{"formula": "nickel phosphorus trisulfide", "sg": "C2/m, monoclinic", "experiment": "band gap 1.8 eV (monoclinic layered, single crystal, spectroscopic ellipsometry), ordered moment 1.05 μB (for Ni, by neutron diffraction)", "xc": "HSEsol", "theoretical direct gap Eg,dir [eV]": 2.869, "largest single-site spin moment (m_max) [μB]": 1.536}
{"formula": "normal spinel magnesium indium sulfide", "xc": "HSE03", "theoretical direct gap Eg,dir [eV]": 2.570}
{"formula": "CuInCl4", "sg": "P2/m, monoclinic", "case": "at 2 GPa", "xc": "B3LYP", "theoretical direct gap Eg,dir [eV]": 2.441}
{"formula": "Sc2InGaO6", "sg": "P-3m1, trigonal", "xc": "HSE", "theoretical direct gap Eg,dir [eV]": 3.503}
{"formula": "orthorhombic zinc monoantimonide", "case": "under uniaxial strain of +1% in the [100] direction", "xc": "HSE", "theoretical direct gap Eg,dir [eV]": 0.951}
{"formula": "Cu2InAlO4", "sg": "P-3m1, trigonal", "case": "under uniaxial strain of -1.5% in the [0001] direction", "xc": "GW (G0W0@PBEsol)", "theoretical direct gap Eg,dir [eV]": 2.488}
{"formula": "Ga2BAs3", "sg": "P3m1", "xc": "SCAN", "remark": "doubtful: the gap is so narrow that the bands may be crossed or inverted", "theoretical direct gap Eg,dir [eV]": 0.138}
{"formula": "GaB5N3P3", "sg": "P-6m2", "xc": "HSE06@PBE", "theoretical direct gap Eg,dir [eV]": 0.983}
{"formula": "Cu3TaAs2I2", "sg": "Cmm2, orthorhombic", "xc": "r²SCAN0", "theoretical direct gap Eg,dir [eV]": 2.392}
{"formula": "CdZnSn2O6", "sg": "R3, rhombohedral", "case": "biaxially strained by +3% in the (10-10) plane, cell otherwise fixed", "xc": "LDA", "theoretical direct gap Eg,dir [eV]": 0.871}
{"formula": "NaH", "sg": "Fm-3m", "xc": "r²SCAN", "theoretical direct gap Eg,dir [eV]": 5.266}
{"formula": "ZnSc2O4 spinel", "case": "+2% equibiaxial strain in (001)", "xc": "B3LYP", "theoretical direct gap Eg,dir [eV]": 5.119}
{"formula": "α-sodium aluminate", "case": "+1.2% equibiaxial strain in (0001)", "xc": "HSE06@PBE", "theoretical direct gap Eg,dir [eV]": 6.311}
{"formula": "LaRbO2", "sg": "R-3m, rhombohedral", "case": "at 10 GPa", "xc": "HSE06+D3(BJ)", "theoretical direct gap Eg,dir [eV]": 2.825}
{"formula": "Cd4SSe2Te", "sg": "P3m1, trigonal", "case": "+1% equibiaxial strain in (0001)", "xc": "HSE", "theoretical direct gap Eg,dir [eV]": 0.681}
{"formula": "ordered Ge0.5Si0.5O2", "sg": "Cmmm, orthorhombic", "xc": "GW (G0W0@PBE)", "theoretical direct gap Eg,dir [eV]": 5.185}
{"formula": "Li2TaNbO6", "sg": "P4/mmm, tetragonal", "xc": "HSE06@PBE", "theoretical direct gap Eg,dir [eV]": 3.949}
{"formula": "thallium indium diselenide", "sg": "I4/mcm, tetragonal", "experiment": "smallest direct gap 1.36 eV (TlSe type, single crystal, forbidden direct transition fit, optical absorption)", "xc": "GW (G0W0@PBE)", "theoretical direct gap Eg,dir [eV]": 0.939}
{"formula": "GaBP2", "sg": "P3m1, trigonal", "xc": "GGA-PBE", "theoretical direct gap Eg,dir [eV]": 0.950}
{"formula": "SnSi5C6", "sg": "Cm, monoclinic", "case": "-1.2% equibiaxial strain in (001)", "xc": "GGA-PBE", "theoretical direct gap Eg,dir [eV]": 2.722}
{"formula": "GeSc2SeTe3", "sg": "Imm2", "case": "-0.75% uniaxial strain along [001]", "xc": "GGA-PBEsol", "remark": "doubtful: the gap is so narrow that the bands may be crossed or inverted", "theoretical direct gap Eg,dir [eV]": 0.138}
{"formula": "Ga2InN3", "sg": "R3, rhombohedral", "xc": "HSE06@PBE", "theoretical direct gap Eg,dir [eV]": 1.921}
{"formula": "ordered Cd0.25Zn0.75O", "sg": "P3m1, trigonal", "case": "cell parameters taken from MgZn3O4", "experiment": "Cd0.25Zn0.75O (alloy, P63mc): band gap 2.46 eV (film, near-band-edge luminescence)", "xc": "BLYP", "theoretical direct gap Eg,dir [eV]": 0.383}
{"formula": "In2Al4Sb3As3", "sg": "Cm, monoclinic", "xc": "HSE06@PBE", "theoretical direct gap Eg,dir [eV]": 0.940}